Calculated properties

ZB InP, -0.5% uniaxial strain along [111] by DFT-PBEsol => lowest Γ-point phonon frequency excluding acoustic modes (imaginary reported as negative) 296.8 cm⁻¹, κl,avg (300 K) 62.36 W/mK, κL (⊥ c, 300 K) 62.72 W/mK, κL,c(300 K) 61.62 W/mK, directionally averaged lattice thermal conductivity at room temperature without isotope scattering 63.01 W/mK [measured: unstrained InP (zincblende, F-43m): thermal conductivity = 0.7 W/(cm K) (300 K)]
tetragonal calcium copper selenide (CaCuSe₂) [P4/mmm, No. 123] by DFT (LDA) (remark: doubtful) => electronic density of states near the Fermi level (within about 0.2 eV) 0.371 states/eV per atom
rutile SnO2 [P42/mnm], at 6 GPa by PBE0@PBE => calculated band gap Eg 3.8 eV [measured: SnO2 (P42/mnm): band gap = 3.7 eV (n-type)]
antifluorite Li₂S by DFT-PBEsol => average electron effective mass 0.39 m₀
BeCuS2 [P-4m2] by PET-OMat-S (machine-learned potential) => E_form -0.6 eV per atom
GaB2N2P [P3m1] by DFT-PBE => volume 10 Å3/atom
KLaS2 [R-3m] by HSE03 => calculated Eg^dir 3.567 eV
cubic In₄P₃As [P-43m, No. 215] by PET-OMAD-S (machine-learned potential) => polycrystalline shear modulus in the Voigt-Reuss-Hill approximation 29.93 GPa, E_Hill 77.33 GPa, second-order elastic constant C11 87.42 GPa, second-order elastic constant C12 49.10 GPa, second-order elastic constant C44 40.36 GPa, Poisson's ratio from the Hill-averaged bulk and shear moduli 0.292
B2 BePd [Pm-3m] by DFT-PBEsol => volume 11 Å3/atom [measured: volume = 11.13 Å³/atom (diffraction)]
rock salt BaS, at 1.5 GPa by PET-OMAD-S (machine-learned potential) (remark: without LO-TO splitting) => highest Γ-point phonon frequency 155 cm⁻¹ [measured: BaS (Fm-3m) at ambient pressure: highest zone-centre phonon = 150 cm⁻¹ (infrared reflection TO mode)]
cubic hafnium nickel silicide (HfNiSi) [F-43m, No. 216] by DFT-HSE06 => calculated Eg^dir 1.604 eV
rhombohedral ZnSiN₂ [R3m, No. 160], -4.5% biaxial strain in the (0001) plane, other dimensions held by DFT-PBE => calculated Eg^dir 1.177 eV